Calculated properties

PBEsol predicts that LaAgPt2In2 (Cccm) has a lowest optical phonon frequency at Γ (imaginary shown as negative) of -61.71 1/cm.
r2SCAN predicts that WTi2O6 (C2) has a net magnetization of 0.22 μB per atom.
PBEsol predicts that MoWIrNi (Fmmm) has an average volume per atom of 13.8 Å³/atom.
HSE06 predicts that Ag5InF8 (I-4) has a ΔHf of -1.50 eV atom⁻¹.
PET-OMat-S (machine-learned potential) gives PdCu2 (C2/m) (at 4 GPa) an average volume per atom of 12.8 Å³/atom.
r2SCAN gives MgCN2 (P6_3/mmc) a calculated band gap of 4.18 eV.
LDA gives L12 Fe3Pt (Pm-3m) a net magnetization of 2.03 μB per atom. Experimentally, it has a saturation moment per atom of 2.24 μB (Cu3Au type, 0 K, ordered state).
PBEsol predicts that HfZr2O3 (P-62c) has an average volume per atom of 12.5 Å³/atom.
PBEsol gives MgMoCu2 (P4/mmm) an elastic stiffness c13 of 110.3 GPa, an elastic stiffness c33 of 168.7 GPa, an elastic stiffness c44 of 104.8 GPa, a Poisson's ratio νH in the Hill approximation of 0.301, a longitudinal sound velocity vl (polycrystalline) of 5.385 km/s and a polycrystalline shear wave velocity of 2.873 km/s.
rev-vdW-DF2 predicts that VRh3 (Pm-3m) has an average volume per atom of 13.5 Å³/atom. In experiments on it, the volume is 13.55 Å³/atom (diffraction).
MACE-MPA-0 (machine-learned potential) predicts that Cd3ZnTe4 (Pmm2) has a ΔHf of -0.49 eV atom⁻¹.
LDA gives K2PtS2 (Cmc21) (remark: doubtful: it includes the strain energy of another functional's geometry) a ΔHf of -1.04 eV atom⁻¹.
HSE06 predicts that BaSrLaCa3 (I4/mmm) has an average volume per atom of 48.4 Å³/atom.
r2SCAN gives CoGaSn (F-43m) a near-Fermi-level density of states (DOS, window half-width ≈ 0.2 eV) of 0.640 states/eV per atom, a ⟨vF⟩ of 6.291 10⁵ m/s, a ħω_p (directional average) of 6.383 eV and a (ρλ)_avg over directions of 7.968 10⁻¹⁶ Ω m².
LAK predicts that CaAg5Mg (I-4m2) has a ΔHf of -0.12 eV atom⁻¹.
PET-OMAD-S (machine-learned potential) predicts that RbSnSb (P3m1) has a bulk modulus K of 25 GPa.